Computed values

According to GGA-PBEsol, Y substituting for Ag in AgAlTe2 (space group I-42d) (1 in 10) has a computed widest gap near the Fermi level of 1.067 eV and a computed gap between filled and empty levels of 0.000 eV. As measured, undoped AgAlTe2 (chalcopyrite, I-42d) has a band gap of 2.2 eV.

According to GGA-PBEsol, arsenic at the selenium position (As_Se) (next to 1 Cd, 1 Mg and 2 Zn) in monoclinic ordered Mg0.25Cd0.25Zn0.5Se (space group Cm) (substituted fraction x = 1/16) (remark: doubtful: it relaxed to a cell whose proportions differ from the given one's by over 8%) has a computed widest gap near the Fermi level of 1.070 eV and a computed gap between filled and empty levels of 0.000 eV.

According to evGW0@PBEsol, α-PbO2-type GeO2 (space group Pbcn) has a computed widest gap near the Fermi level of 4.369 eV and a computed gap between filled and empty levels of 4.369 eV. As measured, GeO2 (rutile, P42/mnm) has a band gap of 4.68 eV.

According to HISS, gold at the tungsten position (Au_W) in tetragonal CaWO4 (space group I41/a) (substituted fraction x = 1/8) (remark: doubtful) has a computed widest gap near the Fermi level of 1.782 eV.

At the HSE level, cubic HfCrRuAl (space group F-43m) shows a computed widest gap near the Fermi level of 0.626 eV, a computed gap between filled and empty levels of 0.626 eV and a largest spin moment on one atom of 3.463 μB.

According to PBE0-1/3, rock-salt ZnO has a computed widest gap near the Fermi level of 4.367 eV and a computed gap between filled and empty levels of 4.367 eV. Experiment gives ZnO (phase not stated) a band gap of 3.37 eV (direct, bulk, approximate).

According to optB88-vdW, alpha-Zn3P2 has a computed widest gap near the Fermi level of 0.269 eV and a computed gap between filled and empty levels of 0.269 eV. Experiment gives Zn3P2 (P42/nmc) a band gap of 1.5 eV (300 K, direct).

At the PBE0 level, akimotoite (MgSiO3) shows a computed widest gap near the Fermi level of 8.883 eV and a computed gap between filled and empty levels of 8.883 eV. In experiments on MgSiO3 (enstatite, Pbca), the band gap is 8.8 eV (300 K, normal-incidence specular reflectance).

At the LDA+U level, palladium at the magnesium position (Pd_Mg) in MgO (substituted fraction x = 1/27) (remark: doubtful) shows a computed widest gap near the Fermi level of 1.718 eV. Experiment gives undoped MgO (rock-salt, Fm-3m) a band gap of 8.0 eV (approximate value).

At the r2SCAN+rVV10 level, Te substituting for I (site 1 of 2) in NbBr2I2 (space group Immm) (1 in 16) shows a computed widest gap near the Fermi level of 0.751 eV and a computed gap between filled and empty levels of 0.751 eV.

According to GAM, hexagonal Ga2S3 (space group P61) has a computed widest gap near the Fermi level of 2.179 eV and a computed gap between filled and empty levels of 2.179 eV. In experiments on Ga2S3 (Cc), the band gap is 3.2 eV.

According to mBEEF, Pb substituting for Ag (4-fold site) in Ag6GeSO8 (space group I41/amd) (1 in 12) has a computed widest gap near the Fermi level of 0.252 eV and a computed gap between filled and empty levels of 0.000 eV.

According to DD-r2SCANH, monoclinic V2IrCoGe2 (space group Pm) has a computed widest gap near the Fermi level of 0.867 eV and a computed gap between filled and empty levels of 0.867 eV.

At the TASK level, oxygen at the phosphorus position (O_P) (site 3 of 4) in tetragonal Ga4Al3P7 (space group I-4m2) (O doping level: 7.14%) (remark: doubtful: the cells may differ in a second way, such as a distortion that only some of them made, so their differences needn't come from the stated change) shows a computed widest gap near the Fermi level of 1.262 eV.

At the TASK level, rhombohedral In3Ga3AlP7 (space group R3m) shows a computed widest gap near the Fermi level of 1.897 eV and a computed gap between filled and empty levels of 1.897 eV.

At the PBE0 level, Pb substituting for Ag in AgFeS2 (space group I-42d) (1 in 16) (remark: doubtful) shows a computed widest gap near the Fermi level of 1.787 eV, a computed gap between filled and empty levels of 1.787 eV and a net spin moment of the cell of 1 μB. In experiments on AgFeS2 (I-42d), the band gap is 0.88 eV (nanostructure, optical measurements on nanowire ensembles).

According to B3PW91, orthorhombic BaMgSi (space group Pnma) has a computed widest gap near the Fermi level of 0.788 eV and a computed gap between filled and empty levels of 0.788 eV.

According to GFN1-xTB (tight binding), aluminum at the mercury position (Al_Hg) in tetragonal Ag2HgI4 (space group P-42m) (substituted fraction x = 1/4) has a computed widest gap near the Fermi level of 1.844 eV and a computed gap between filled and empty levels of 0.000 eV. As measured, Ag2HgI4 (I-4) has a band gap of 2.45 eV (nanostructure, diffuse reflectance).

At the BLYP level, Mg4STe3 (space group Pmm2) shows a computed widest gap near the Fermi level of 1.974 eV and a computed gap between filled and empty levels of 1.974 eV.

According to r²SCAN, a neutral Al vacancy in Sc2GaAlN4 (space group I-4) (32-atom cell) has a computed widest gap near the Fermi level of 2.259 eV and a computed gap between filled and empty levels of 0.000 eV.

According to HSE, a neutral Pd-on-Hg antisite in Rb2PdHg2Cl8 (space group C2/m) (26-atom cell) has a computed widest gap near the Fermi level of 3.139 eV and a computed gap between filled and empty levels of 3.139 eV.

At the GGA-PBEsol level, rhombohedral ZnIn2TiO6 (space group R3) shows a computed widest gap near the Fermi level of 2.263 eV and a computed gap between filled and empty levels of 2.263 eV.

According to optB88-vdW, monoclinic Ga3Al3P4As2 (space group Cm) has a computed widest gap near the Fermi level of 1.360 eV and a computed gap between filled and empty levels of 1.360 eV.

At the HSE level, indium at the zinc position (In_Zn) in hexagonal ZnTiO3 (substituted fraction x = 1/8) shows a computed widest gap near the Fermi level of 3.795 eV, a computed gap between filled and empty levels of 0.860 eV, a net spin moment of the cell of 1 μB and a largest spin moment on one atom of 0.554 μB. As measured, undoped ZnTiO3 (R-3) has a band gap of 3.1 eV.